Compound	Space group	Case	Functional	Remark	Result	experimental value
CoP6Te2	P-62m	-	PET-OMat-S (machine-learned potential)	doubtful: it relaxed to a cell whose proportions differ from the given one's by over 8%	formation energy 0.37 eV atom⁻¹	-
Hf3SnO8	P4/mmm	-	DFT-PBE	-	directionally averaged hole effective mass (harmonic mean) 0.871 m_0	-
TaNbO5	Pm	-2.25% uniaxial strain along [100]	DFT-PBE	-	ΔE vs. the undeformed cell 5.317 meV atom⁻¹; uniaxial tensile stress (negative in compression) -5.167 GPa	-
ordered ZnSe0.25Te0.75	Pm	-	DFT (LDA)	without LO-TO splitting	maximum zone-center phonon frequency (no LO-TO splitting) 218 1/cm	-
α-CsCl	-	at 2 GPa	MACE-MPA-0 (machine-learned potential)	-	V/N 33.5 A^3/atom	CsCl (Pm-3m) at ambient pressure: volume = 34.84 Å³/atom (diffraction)
TaVO5	I4mm	at 2 GPa	rev-vdW-DF2	-	V/N 16.8 A^3/atom	TaVO5 (Pnma) at ambient pressure: volume = 16.19 Å³/atom (diffraction)
AlSbP2I2	P2/m	-	PET-MAD-S 1.6 (machine-learned potential)	doubtful: it relaxed to a cell whose proportions differ from the given one's by over 8%	V/N 27.4 A^3/atom	-
In5AlN6	Cm	-	DFT (r2SCAN)	-	average N-site bond length (4 nearest neighbors) 2.124 Å	-